Bi2Ge2Te5 (space group R3m) was studied in r²SCAN + spin-orbit coupling (remark: The undoped crystal's own electrons and holes change the coefficient by 10 μV/K or more up to 10¹⁹ per cm³ at 300 K, up to 10²⁰ at 600 K and up to 10²⁰ at 900 K, and the second set's often at heavier doping and lower temperature too. Those values, of which some even have their sign reversed, hang on the overlap, and on giving electrons and holes the same relaxation time. r2SCAN can close a real gap. HSE06 gives these bands no gap), where its σc/τ (undoped, 300 K) equals 1.2 ×10¹⁸ per Ω m s, its σc/τ (undoped, 600 K) equals 2.1 ×10¹⁸ per Ω m s and its σc/τ (undoped, 900 K) equals 3.5 ×10¹⁸ per Ω m s. Within DD-RSH-CAM, Se vacancy in Cu2CdSiSe3S (space group Cm) (site 2a at 0.64 0 0.22) is found to have a charge-state transition level (+2/0) referenced to the VBM of 0.64 eV, a charge-state transition level (+2/0) under the CBM of 1.55 eV, an acceptor ionization energy (0/−1) of 2.01 eV and a charge-state transition level (0/−1) under the CBM of 0.18 eV. SrFe2In3 (space group Cmcm) was studied in r²SCAN + spin-orbit coupling, where its Fe orbital moment for magnetization along the c axis equals 0.083 μB. Sr3Pd2Au2Si4 (space group Immm) was studied in r2SCAN meta-GGA, where its EFG tensor eigenvalue Vzz for Au equals 40.9 ×10²¹ V/m² and its Au-site field-gradient asymmetry parameter equals 0.23. Within HSE06 hybrid DFT, Mg vacancy in MgSnO3 (space group R3c) (remark: further charges may be stable) is found to have a charge-state transition level (+4/+3) referenced to the VBM of 0.13 eV, a charge-state transition level (+4/+3) under the CBM of 4.01 eV, a charge-state transition level (+3/+2) referenced to the VBM of 0.54 eV, a charge-state transition level (+3/+2) under the CBM of 3.61 eV, a charge-state transition level (+2/0) referenced to the VBM of 1.08 eV and a charge-state transition level (+2/0) under the CBM of 3.07 eV. KI2 (space group I4/mmm) was studied in r²SCAN+rVV10 shifted to the HSE06 gap, where its coefficient of direct absorption for 589 nm light equals 9.7 per μm. VP4 (space group C2/m) was studied in r²SCAN + spin-orbit coupling, where its magneto-crystalline anisotropy energy density K_MCA equals 0.0046 MJ/m³ and its anisotropy energy E_ani equals 0.0023 meV per magnetic atom. Cs2Te2 (space group Pbam) was studied in r²SCAN+rVV10 and r²SCAN, where its polaronic electron mass equals 2.2 m0. Yb2HgO4 (space group C2/m) was studied in r2SCAN meta-GGA, where its EFG tensor eigenvalue Vzz for Hg equals -62.4 ×10²¹ V/m², its Hg-site field-gradient asymmetry parameter equals 0.18, its size of the Hg NMR quadrupolar coupling CQ equals 583 MHz and its highest ν_NQR(Hg) equals 293 MHz. Sr8Ag2Si (space group Cm) was studied in r2SCAN meta-GGA, where its total magnetic moment per atom equals 0.00 μ_B/atom. Nb2CrFe (space group Fm-3m) was studied in r²SCAN + spin-orbit coupling, where its magneto-crystalline anisotropy energy density K_MCA equals 0.050 MJ/m³ and its anisotropy energy E_ani equals 0.018 meV per magnetic atom. Within r²SCAN+rVV10 and r²SCAN, C7H7MgNO6 (space group C2/c) is found to have a polaronic electron mass of 9.5 m0. The 193Ir Mössbauer parameters of AgCoIrF6 (space group P-31c) was studied in r2SCAN meta-GGA, where its nuclear quadrupole splitting of Ir equals -0.75 mm/s, its EFG tensor eigenvalue Vzz for Ir equals -4.87 ×10²¹ V/m² and its Ir-site field-gradient asymmetry parameter equals 0.00. Within r2SCAN meta-GGA, the 197Au Mössbauer parameters of PdAuGa (space group P-62m) is found to have a nuclear quadrupole splitting of Au of -1.11 mm/s, an EFG tensor eigenvalue Vzz for Au of -10.1 ×10²¹ V/m² and an Au-site field-gradient asymmetry parameter of 0.49. Sc2(HPO3)3 (space group P6_3/m) (at 300 K) was studied in r2SCAN meta-GGA, where its frequency at 50% cumulative lattice thermal conductivity for 100 nm grains equals 50 cm⁻¹ and its frequency at 90% cumulative lattice thermal conductivity for 100 nm grains equals 207 cm⁻¹. Within HSE06 hybrid DFT, O incorporated on the Sb sublattice (O(Sb)) in Ga2AlSb3 (space group I-4m2) (site 4f at 0 0.5 0.58) (remark: further charges may be stable) is found to have a charge-state transition level (+1/−1) referenced to the VBM of 0.66 eV, a charge-state transition level (+1/−1) under the CBM of 0.52 eV, a charge-state transition level (−1/−2) referenced to the VBM of 1.07 eV and a charge-state transition level (−1/−2) under the CBM of 0.11 eV. V4Mn3Ir (space group Pmmm) was studied in r2SCAN meta-GGA, where its EFG tensor eigenvalue Vzz for Ir equals 10.2 ×10²¹ V/m², its Ir-site field-gradient asymmetry parameter equals 0.49, its size of the Ir NMR quadrupolar coupling CQ equals 202 MHz and its highest ν_NQR(Ir) equals 105 MHz. Within r2SCAN meta-GGA, Ba3Pd7Pt2 (space group R-3m) is found to have an EFG tensor eigenvalue Vzz for Pt of -9.57 ×10²¹ V/m² and a Pt-site field-gradient asymmetry parameter of 0.00. The 197Au Mössbauer parameters of Pd12Au6Sb (space group R-3) was studied in r2SCAN meta-GGA, where its nuclear quadrupole splitting of Au equals -0.10 mm/s, its EFG tensor eigenvalue Vzz for Au equals -0.90 ×10²¹ V/m² and its Au-site field-gradient asymmetry parameter equals 0.47. Within r²SCAN+rVV10, CaLa5Bi6 (space group C2/m) is found to have a density of states at the Fermi level with spin-orbit coupling of 0.31 per eV per atom. Within r2SCAN meta-GGA, Ba8AuZn2 (space group C2/m) is found to have an EFG tensor eigenvalue Vzz for Au of -9.59 ×10²¹ V/m², an Au-site field-gradient asymmetry parameter of 0.24, a size of the Au NMR quadrupolar coupling CQ of 127 MHz, a highest ν_NQR(Au) of 64.1 MHz, an EFG tensor eigenvalue Vzz for Zn of -1.41 ×10²¹ V/m² and a Zn-site field-gradient asymmetry parameter of 0.40. BiP3O9 (space group P2_1/c) (at 600 K) was studied in r2SCAN meta-GGA, where its percentage of the inverse lifetime of heat-carrying phonons due to four-phonon collisions equals 12 and its coherence contribution to lattice thermal conductivity in percent equals 39. Within r2SCAN meta-GGA, the 193Ir Mössbauer parameters of Ti3Rh2Ir (space group P4/mmm) is found to have a nuclear quadrupole splitting of Ir of -0.33 mm/s, an EFG tensor eigenvalue Vzz for Ir of -2.16 ×10²¹ V/m² and an Ir-site field-gradient asymmetry parameter of 0.00. Within r2SCAN meta-GGA, Pt2AgAu (space group R-3m) is found to have an EFG tensor eigenvalue Vzz for Pt of -6.15 ×10²¹ V/m², a Pt-site field-gradient asymmetry parameter of 0.00, an EFG tensor eigenvalue Vzz for Au of -2.09 ×10²¹ V/m² and an Au-site field-gradient asymmetry parameter of 0.00. Within r²SCAN with HSE06 band edges, Al incorporated on the Zr sublattice (Al(Zr)) in NaRhZrO4 (space group Imma) (in the growth that favours it most) (remark: further charges may be stable) is found to have a midgap formation energy of -0.38 eV. Within r2SCAN meta-GGA, K2DyNpO6 (space group Fm-3m) (remark: 4f levels left out) is found to have a heat of formation with spin-orbit effects included of -2.921 eV/atom. Within r2SCAN meta-GGA, Ca3Ni6Sn2 (space group Im-3m) is found to have a Ni–Sn nearest-neighbor distance of 2.55 Å and a Ca–Ni nearest-neighbor distance of 2.81 Å. Within r²SCAN + spin-orbit coupling, LuTe3 (space group Cmcm) (remark: The undoped crystal's own electrons and holes change the coefficient by 10 μV/K or more up to 10²⁰ per cm³ at 300 K, up to 10²¹ at 600 K and up to 10²¹ at 900 K, and the second set's often at heavier doping and lower temperature too. Those values, of which some even have their sign reversed, hang on the overlap, and on giving electrons and holes the same relaxation time. r2SCAN can close a real gap) is found to have an intrinsic Seebeck coefficient along the b axis at 300 K of 3 μV/K, an intrinsic Seebeck coefficient along the b axis at 600 K of 12 μV/K and an intrinsic Seebeck coefficient along the b axis at 900 K of 29 μV/K. CoPdGe2 (space group Pmc2_1) was studied in r²SCAN + spin-orbit coupling, where its orbital moment μL of Co for b-axis magnetisation equals 0.042 μB and its orbital moment μL of Co for spins parallel to the a axis equals 0.034 μB. Within revTPSS, InSb2S4Cl (space group C2/m) is found to have an average volume per atom of 24.8 Å^3/atom. When it is measured, the volume is 24.32 Å³/atom (293 K, diffraction). Ti6IrGa5 (space group Immm) was studied in r2SCAN meta-GGA, where its EFG tensor eigenvalue Vzz for Ir equals -23.9 ×10²¹ V/m², its Ir-site field-gradient asymmetry parameter equals 0.24, its size of the Ir NMR quadrupolar coupling CQ equals 471 MHz and its highest ν_NQR(Ir) equals 238 MHz. Sn4GeTe4Se (space group R3m) was studied in HSE06 + spin-orbit coupling, where its σc/τ (undoped, 300 K) equals 0.052 ×10¹⁸ per Ω m s, its σc/τ (undoped, 600 K) equals 0.64 ×10¹⁸ per Ω m s and its σc/τ (undoped, 900 K) equals 2.2 ×10¹⁸ per Ω m s.